## ZrTa2Ga9 (C2/m)
SevenNet-0 (machine-learned potential) results
formation energy: -0.28 eV atom⁻¹

## BiSbSeTe₂ (R3m)
PBE+D3(BJ) results
single-crystal elastic constant C44: 31.72 GPa

## NbTiBa₂O₆ (P4/mmm)
RPBE results
density of states N(E) averaged over approximately EF ± 0.4 eV: 0.215 states/eV per atom

## HfCo₂Si₂ (I4/mmm), (100) face, film 5.5 angstroms in thickness
PBEsol results
E_vac − EF: 4.64 eV

## SnSSe (Cm)
HSE06 results
remark: doubtful
theoretical largest Eg near the Fermi energy: 1.654 eV
theoretical electronic gap between occupied and empty levels: 1.654 eV
experiment: SnSSe (alloy, P-3m1): band gap 1.59 eV (nanostructure, diffuse reflectance)

## Ru₂PSb (Pmn2₁), (100) face, film 7.9 angstroms in thickness
r2SCAN results
E_vac − EF: 4.77 eV

## VTiCN (P4/mmm), (110) face, film 6.2 angstroms in thickness
r2SCAN+rVV10 results
remark: doubtful: it includes the strain energy of another functional's geometry
surface formation energy: 1.82 J/m²

## AlGa₄Sb₅ (Imm2)
r2SCAN results
volume per atom: 29.0 Å³/atom

## Zr4PtPd3Si4 (Pm), V substituting for Zr (site 2 of 4), 1 in 8
r2SCAN results
remark: doubtful: it includes the strain energy of another functional's geometry
substitution energy E_sub: 1.82 eV

## CaCdSn (P31m), neutral Cd vacancy, 27-atom cell, from the pure elements
PBE results
remark: doubtful: it includes the strain energy of another functional's geometry
E_form: 0.41 eV

## GaIn₃Te₄ (Cmcm)
r2SCAN results
remark: doubtful: the gap is so narrow that the bands may be inverted
average electron effective mass: 0.17 m₀

## Cd₂Na₅As₃ (I4/mmm)
WC results
density of states N(E) averaged over approximately EF ± 0.4 eV: 0.127 states/eV per atom

## SiGe (Imm2), (010) face, hydrogen-terminated film, 5.9 Å thick
PBEsol results
electron affinity (EA): 3.34 eV

## MgGeN₂ (P3m1), neutral Mg-on-Ge antisite (Mg_Ge), 36-atom simulation cell, with respect to the elemental phases
LAK results
remark: doubtful: it includes the strain energy of another functional's geometry
E_form: 0.57 eV

## Sn₂ZrHfS₈ (Pm), freestanding sheet, layer number N = 1
r2SCAN+D3(BJ) results
electron affinity (EA): 5.27 eV

## Al₃GaB₂N₆ (Cm), neutral vacant B site (Va_B) (site 2 of 2), 36-atom simulation cell, with respect to the elemental phases
PBEsol results
E_form: 7.03 eV

## Li2Au5 (C2/m)
PBE results
remark: doubtful: it includes the strain energy of another functional's geometry
formation energy: -0.28 eV atom⁻¹

## AuTa₆Sb (Pm3̄)
AM05 results
volume per atom: 17.7 Å³/atom

## BiSbSe₂Te (R3m), freestanding sheet, layer number N = 1
PBE+D3 results
theoretical minimum direct band gap: 1.228 eV
experiment: bulk BiSbSe2Te (tetradymite solid solution, R-3m): band gap 0.3 eV (77 K, scanning tunneling spectroscopy)

## ZnLiSb (P6₃mc), (112̄0) face, film 8.7 angstroms in thickness
LDA results
surface formation energy: 0.64 J/m²

## Y2Ti2GeSi (P4mm), Ga substituting for Ge, 1 in 4
LDA results
unit cell dimension a: 3.960 Å
length of lattice vector c: 7.499 Å
avg. dopant–NN distance (9 neighbors): 2.846 Å
relative variation of the volume per atom: 0.263 %

## beta-MoSi₂, (0001) face, film 11.0 angstroms in thickness
r2SCAN results
average distance from each atom to its closest neighbor: 2.501 Å
slab thickness d between the centres of the outermost atoms: 8.840 Å
minimum interatomic distance: 2.442 Å

## MnP-type NiSi (Pnma)
PBE results
volume per atom: 12.2 Å³/atom
experiment: volume 12.15 Å³/atom (diffraction)

## CrTa₃Se₈, freestanding sheet
PBE results
net spin moment: 0.13 μ_B/atom